Computed values

Task: estimate the DFT-PBE result for orthorhombic VTiSiGe [#25].
Answer: formation enthalpy -0.3 eV per atom

Task: estimate the DFT-PBE result for an indium-on-silicon substitution (In_Si) in hexagonal BeZrSi [#194] (site fraction 1/8).
Answer: computed highest occupied to lowest unoccupied eigenvalue gap 0.000 eV

Task: estimate the DFT-PBEsol result for rhombohedral ZnGaInO4 [#160].
Answer: computed widest DOS gap near the Fermi level EF 1.147 eV and computed highest occupied to lowest unoccupied eigenvalue gap 1.147 eV
As measured, ZnGaInO4 (R-3m) has a band gap of 3.27 eV (powder, optical gap).

Task: estimate the DFT-PBEsol result for an orthorhombic Si2CN4(1 0 0) slab [#41] (film thickness 11.0 Å).
Answer: E_vac − E_CBM 2.9 eV

Q: What does DFT-PBEsol give for a cubic BiNa3(1 1 0) slab (film thickness 16.1 Å)?
A: The E_surf is 0.4 J/m².

Q: What does MACE-MPA-0 (machine-learned potential) give for hexagonal PdFe [#194]?
A: The formation enthalpy is 0.0 eV per atom.

Q: What does rVV10 give for a film, in (010) orientation, of CoFe3 (~8 Å slab cut parallel to the {110} planes of the cubic parent structure)?
A: The WF is 5.1 eV.

Q: What does DFT-PBE give for a rhombohedral AlTiC2(10-10) slab [#166] (film thickness 4.4 Å)?
A: The mean nearest-neighbor separation is 1.871 Å, the film thickness measured between the outermost atomic centers is 3.798 Å and the smallest interatomic separation is 1.418 Å.